Calculated properties

monoclinic TiSn₂PtSe₈ [P2/m, no. 10] | r²SCAN+D3(BJ) | volume 24.4 Å³/atom
cubic Cs₂RbScF₆ [Fm3̄m, no. 225] | DFT-PBEsol | volume 20.3 Å³/atom
monoclinic TaSn₂PtS₈ [P2/m, no. 10] | r²SCAN+rVV10 | volume 21.5 Å³/atom
hexagonal InGaO3 [P63/mmc] | DFT-PBEsol | volume 11.5 Å³/atom; vs measured: volume = 11.42 Å³/atom (diffraction)
orthorhombic Sr₂TaNO₃ [Immm, no. 71], +3% biaxial strain in the (001) plane | N12 | volume 15.0 Å³/atom
orthorhombic CSi₅ [C222, no. 21], +4.5% biaxial strain in the (010) plane | GFN1-xTB (tight binding) | volume 18.6 Å³/atom
Cu3LaAs2 [P-3m1] | PET-MAD-S 1.6 (machine-learned potential) | volume 17.4 Å³/atom
rhombohedral Cu₆Sn [R3̄m, no. 166] | PET-OMat-S (machine-learned potential) | volume 13.4 Å³/atom
hexagonal TiMo₂ [P6₃/mmc, no. 194] | rMS-RPBEl | volume 16.8 Å³/atom
Lu3CP [Cmcm] | DFT-PBEsol | volume 18.4 Å³/atom
tetragonal Ti₈Ru₃Pd [P4/mmm, no. 123] | DFT-PBEsol | volume 14.9 Å³/atom
monoclinic Ca₄HfPtO₈ [P2/m, no. 10], -4.5% biaxial strain in the (010) plane | DFT-PBEsol | volume 11.8 Å³/atom